Calculated properties

## Ag5Li3 (#123), at p = 6 GPa
WC results
volume: 15 Å³ per atom

## Ba2Sc2O5 (#123), at p = 9 GPa
r²SCAN results
remark: doubtful
hole mass (harmonic mean over directions): 1.165 m_e

## CaIrIn2 (#63)
optPBE-vdW results
volume: 23 Å³ per atom

## Cu2Pd5 (#12), fixed Pt2Pd5 cell
optPBE-vdW results
density of states within about 0.2 eV of the Fermi level: 1.313 states/eV per atom

## C10H6As4Se4 (#69)
SCAN+rVV10 results
hole mass (harmonic mean over directions): 0.641 m_e

## Sr2AuCuP2 (#187)
HISS results
lowest optical phonon at the zone centre (negative if imaginary): 76.22 cm⁻¹

## PbVO2H (#123)
PBEsol results
formation energy: -1.2 eV per atom

## CSi5 (#21), (010) in-plane biaxial strain of +4.5%
MS0 results
computed smallest direct gap: 0.379 eV

## Rh2CoBi (#139)
SevenNet-l3i5 (machine-learned potential) results
shear modulus (Hill average): 43.05 GPa
Young's modulus (Hill average): 119.7 GPa
elastic constant C11: 232.0 GPa
elastic constant C12: 153.5 GPa
elastic constant C13: 158.6 GPa
elastic constant C33: 231.8 GPa

## Li2MgBr4 (#65)
PBEsol results
formation energy: -1.7 eV per atom

## Mo2O2ICl7 (#1), at p = 2 GPa
M06-SX results
computed smallest direct gap: 1.432 eV

## SrCaTiO4 (#63)
PBEsol+U results
remark: doubtful
hole mass (harmonic mean over directions): 1.353 m_e

## Ni5PdIn9 (#157)
PET-OMat-S (machine-learned potential) results
formation energy: -0.2 eV per atom

## Pt3TiTeSe7 (#156), at p = 1 GPa
rev-vdW-DF2 results
density of states within about 0.4 eV of the Fermi level: 0.425 states/eV per atom

## In2Br3I3 (#174), at p = 3 GPa
LDA results
volume: 29 Å³ per atom

## KLiSn4Cl10 (I422), at 4.5 GPa
PBEsol results
hole mass (harmonic mean over directions): 0.854 m_e

## HfFeRhIn (P-42m)
MACE-MPA-0 (machine-learned potential) results
transverse speed of sound in a polycrystal: 2.312 km/s
elastic Debye temperature: 304.1 K

## RuRhCo2Al4 (#139), (001) in-plane biaxial strain of -1.5%
HSE06 results
density of states within about 0.2 eV of the Fermi level: 0.156 states/eV per atom
energy relative to the unstrained cell: 7.849 meV/atom
mean in-plane stress, positive in tension: -7.098 GPa

## ZrScFe7 (#8)
SevenNet-l3i5 (machine-learned potential) results
volume: 14 Å³ per atom

## BeAs2 (C2/c), at 4 GPa
revTPSS results
volume: 18 Å³ per atom

## CaTiGe2O7 (#5), (001) in-plane biaxial strain of +1%
r2SCANh results
computed smallest direct gap: 4.592 eV

## Co2Ag2Ir3 (#8), (001) in-plane biaxial strain of +1.6%
r²SCAN results
magnetic moment: 0.8 μB per atom

## Ca2IrBiO6 (R-3)
r²SCAN results
lowest optical phonon at the zone centre (negative if imaginary): 120.7 cm⁻¹

## Zr2TiMo9 (#71)
PBEsol results
bulk modulus: 221 GPa

## Fe2PtAl3 (P4/mmm)
PET-OMat-S (machine-learned potential) results
lowest optical phonon at the zone centre (negative if imaginary): 103.9 cm⁻¹

## FeP4 (#20)
HSE06 results
computed smallest direct gap: 2.156 eV
hole mass (harmonic mean over directions): 0.605 m_e
experiment: FeP4 (monoclinic, P21/c): band gap 0.32 eV (300 K, thermal gap, twice the resistivity activation energy, resistivity vs temperature)

## YScSb (#139)
HSE06 results
remark: doubtful: it includes the strain energy of another functional's geometry
formation energy: -1.0 eV per atom

## CaTcF6 (Fm-3m)
WC results
formation energy: -2.8 eV per atom

## C18H8N4O2 (C2/m)
SevenNet-0+D3(BJ) (machine-learned potential) results
volume: 9 Å³ per atom
experiment: volume 10.04 Å³/atom (296 K, diffraction)

## Pb2SiC (#160), at p = 0.5 GPa
PBEsol results
density of states within about 0.2 eV of the Fermi level: 0.304 states/eV per atom

## Y2AuPt3 (#99)
HSE06 results
remark: without LO-TO splitting
highest zone-center phonon: 176 cm⁻¹

## C12H12Br2Cl2AuN2 (P-1)
BEEF-vdW results
density of states within about 0.4 eV of the Fermi level: 0.091 states/eV per atom